| crystal | space group | system | theory | remark | computed bandgap energy [eV] | experiment |
|---|---|---|---|---|---|---|
| Ti₄VCN₄ | #71 | +1.6% biaxial strain in the (001) plane, other dimensions held | DFT-PBE | - | 0.00 | - |
| Hf₂ZrS₆ | #12 | -4.5% biaxial strain in the (001) plane, other dimensions held | revPBE | - | 0.27 | - |
| Ta₅Cr₅N₁₂ | #150 | - | DFT-HSE06 | - | 0.00 | - |
| Al₂AsP | #115 | - | DFT-HSE06 | - | 2.08 | - |
| AsNbTe4 | - | sheet | DFT-PBE | - | 0.00 | - |
| zinc-blende GaP | F-43m | - | GW (G₀W₀@PBE) | - | 2.15 | band gap 2.26 eV (approximate) |
| Cu₆SeS₅ | #156 | +4.5% shear strain between [0001] and [1-100] | MS2 | - | 0.00 | - |
| CoAgCu₂ | #12 | +3% biaxial strain in the (001) plane, other dimensions held | DFT-PBEsol | - | 0.00 | - |
| NiAu₂InSn | #156 | - | DFT-PBE | - | 0.00 | - |
| La2FeAlO6 | R-3 | -3% uniaxial strain along [0001] | DFT-PBE | doubtful: so small a gap may close between the k-points | 0.08 | - |
| 2H-VTe₂ | - | - | r2SCAN+rVV10 | - | 0.00 | - |
| W₂MoO₉ | #65 | +2.4% uniaxial strain along [010] | HSE06@PBE | - | 1.82 | - |
| GaBNAs | #156 | - | DFT-PBEsol | - | 0.00 | - |
| MnP-type NiSi | Pnma | at 3 GPa | DFT-PBEsol | - | 0.00 | NiSi (Pnma) at ambient pressure: band gap 0 eV (a metal, no gap) |
| B₃N₂P | #44 | +4.5% shear strain between [001] and [100] | HSE06@PBE | - | 1.68 | - |
| In₂AlSb₃ | #119 | - | PBE0@PBE | - | 1.44 | - |
| TiMo3N4 | P2/m | -0.8% biaxial strain in the (100) plane | DFT-r2SCAN | - | 0.00 | - |
| Al₄Se₃S | #156 | -1% biaxial strain in the (0001) plane | DFT-HSE06 | - | 2.02 | - |
| PtAgCu₄ | #6 | +1% biaxial strain in the (001) plane | DFT-PBE | - | 0.00 | - |
| B3 ZnO | - | -1.5% biaxial strain in the (111) plane | DFT-HSE06 | - | 2.24 | unstrained ZnO (zinc blende, F-43m): band gap 3.27 eV |
| wurtzite CuCl | #186 | - | r2SCAN+D3(BJ) | - | 1.04 | CuCl (γ): band gap 3.4 eV (direct) |
| GeTiO4 | Cmmm | - | DFT (LDA) | - | 1.09 | - |
| ZrTiN₂ | #187 | - | DFT-HSE06 | - | 0.00 | - |
| AlBNP | #156 | - | DFT-HSE06 | - | 0.00 | - |